Simulation summary

TaNb2Mo2W6 in Cm, No. 8, -2% biaxial strain in the (100) plane by r²SCAN+SOC -> D(E) averaged from about 0.4 eV below to about 0.4 eV above EF 0.414 states/eV per atom
C7H7BrN2S in P-1, No. 2, at 2 GPa by HSE06+D3 -> volume per atom 11 A^3/atom [expt.: C7H7BrN2S (P-1) at ambient pressure: volume = 11.90 Å³/atom (100 K, diffraction)]
Sn5C3Ge2 in P3m1, No. 156 by WC (remark: doubtful) -> D(E) averaged from about 0.2 eV below to about 0.2 eV above EF 0.170 states/eV per atom
HfAgSi2 in P4/nmm, No. 129, on the lattice of HfCuSi2 by PBEsol -> K0 199 GPa
FeMn2Si2 in Immm by TM -> calculated bandgap 0.0 eV
Li2SnGeS4 in Cm, No. 8, -0.5% biaxial strain in the (100) plane by LDA (remark: doubtful) -> directional harmonic mean hole mass ⟨1/mh*⟩⁻¹ 0.611 m_e
HfPdMn in I4mm by PBEsol+DMFT -> largest paramagnetic-state d-shell local moment at long times 3.140 μB, instantaneous d-shell moment (maximum over sites) 3.380 μB
Hf6C3N in C2, No. 5 by PBEsol -> D(E) averaged from about 0.2 eV below to about 0.2 eV above EF 0.410 states/eV per atom